DFT results

Formula  Symmetry  System  Theory  Average volume per atom [Å^3/atom]  lab value
ordered PbZr0.5Ti0.5O3  P4mm, no. 99  +2.4% biaxial strain in the (110) plane  DFT (PBEsol)  13.9  -
Au3Sb2Sn  Cmmm, no. 65  -  DFT (PBEsol)  22.1  -
MnCuHg2  P4/mmm  -  DFT (PBE)  17.6  -
Mn3SO6  R3, no. 146  -  PBE+U  10.5  -
Au8S  F-43m, no. 216  at 4 GPa  DFT (PBEsol)  18.5  -
Pt2Pd3Ge2Si3  P3m1, no. 156  -  DFT (PBEsol)  16.6  -
CdCu2  I4/mmm, no. 139  -  DFT (PBEsol)  14.1  -
Ba2SrPBi  P4/mmm, no. 123  -  MACE-MPA-0 (machine-learned potential)  40.4  -
Ba2TiSnO6  P4/mmm, no. 123  -  SCAN  13.4  -
YHf2Ta  Pmm2, no. 25  -  DFT (PBE)  23.1  -
Ba2TiNbSe6  P-3m1  -  DFT (PBEsol)  25.2  -
Ga2ScInO6  R3, no. 146  -2% biaxial strain in the (0001) plane  DFT (r2SCAN)  10.6  -
Sr2CrReO6  Fm-3m  +0.5% biaxial strain in the (001) plane  MACE-MPA-0 (machine-learned potential)  12.5  -
TiBiFe2O6  R3, no. 146  at 9 GPa  DFT (PBE)  11.1  -
KLiO8I2  R-3m  at 2.5 GPa  CHGNet 0.3.0 (machine-learned potential)  15.4  -
bismuth oxyselenide  I4/mmm, no. 139  at 4.5 GPa  DFT (PBE)  18.1  Bi2O2Se (I4/mmm) at ambient pressure: volume = 18.49 Å³/atom (diffraction)